* CH8N4O4Te (space group P-1): vdW-DF2 electron effective mass m* 1.00 mₑ
* tetragonal BeCd<sub>4</sub>S<sub>5</sub> (space group I-4, No. 82): PET-MAD-S 1.6+D3(BJ) (machine-learned potential) volume 22.2 Å³/atom
* GaAl3N3As (space group P3m1): DFT (r2SCAN) volume 13.2 Å³/atom
* Ti5Rh (space group C2/m): vdW-DF3-opt1 DOS near E<sub>F</sub> (about ±0.2 eV) 1.450 states/eV per atom
* cubic RbVBr<sub>6</sub> (space group F-43m, No. 216): hybrid DFT (HSE06) formation energy from the elements -1.06 eV atom⁻¹
* rhombohedral PtNi (space group R-3m, No. 166), AFM, alternating (11-20) planes: DFT (r2SCAN) DOS near E<sub>F</sub> (about ±0.4 eV) 1.131 states/eV per atom, largest single-site spin moment (m<sub>max</sub>) 0.771 μB; vs measured: Ni0.5Pt0.5 (alloy, Fm-3m): ordered moment = 0.28 μB (for Ni, magnetic diffuse neutron scattering)
* trigonal PbCd<sub>2</sub>S<sub>3</sub> (space group P3m1, No. 156): MACE-MPA-0 (machine-learned potential) volume 29.1 Å³/atom
* monoclinic Bi<sub>2</sub>YS<sub>4</sub>Cl (space group C2/m, No. 12), lattice parameters set to Bi<sub>2</sub>InS<sub>4</sub>Cl values: DFT (r2SCAN) avg. NN distance r<sub>NN</sub> 2.735 Å, mean distance d<sub>avg</sub> of the 6 nearest atoms from the Y site 2.699 Å
* rhombohedral FeCoPt<sub>5</sub> (space group R3m, No. 160), +1% axial strain in the [0001] direction: PBEsol+DMFT max. long-lived d moment (PM state) 2.690 μB, instantaneous d-shell moment (maximum over sites) 2.893 μB
* monoclinic Y<sub>3</sub>ScGa<sub>2</sub>Se<sub>6</sub> (space group Cm, No. 8), under biaxial strain of -0.8% in the (100) plane: DFT (r2SCAN) lattice constant a 7.029 Å, b-axis lattice constant 11.97 Å, unit-cell parameter c 7.239 Å, mass per unit volume 5.327 g/cm3, avg. NN distance r<sub>NN</sub> 2.792 Å, shortest Ga–neighbor distance in the first coordination shell 2.835 Å
* monoclinic HfSnPt<sub>2</sub>S<sub>8</sub> (space group P2/m, No. 10), under biaxial strain of +1% in the (001) plane: r²SCAN+rVV10 longest Hf–X distance (X = first-shell neighbor) 2.575 Å, ε<sub>⊥</sub> (normal to the (001) plane) -1.197 %
* monoclinic In<sub>3</sub>AlGaPAs<sub>4</sub> (space group C2, No. 5), under biaxial strain of -3% in the (100) plane: PET-MAD-S 1.6 (machine-learned potential) volume 24.8 Å³/atom
* tetragonal Cu<sub>3</sub>AgIn<sub>5</sub> (space group I-4m2, No. 119), sheared by +1.5% between the [001] and [100] axes: BEEF-vdW DOS near E<sub>F</sub> (about ±0.2 eV) 0.324 states/eV per atom
* monoclinic Rh<sub>6</sub>Pt (space group C2/m, No. 12): hybrid DFT (HSE06) formation energy from the elements -0.01 eV atom⁻¹
* rhombohedral Co<sub>3</sub>AgAu<sub>2</sub>Sb<sub>6</sub> (space group R-3, No. 148): PET-OMat-S (machine-learned potential) softest optical mode frequency at q = 0 (negative if unstable) 61.00 1/cm
* monoclinic CdHg<sub>2</sub>S<sub>3</sub> (space group Cc, No. 9): Stillinger-Weber (force field) bulk elastic modulus 66 GPa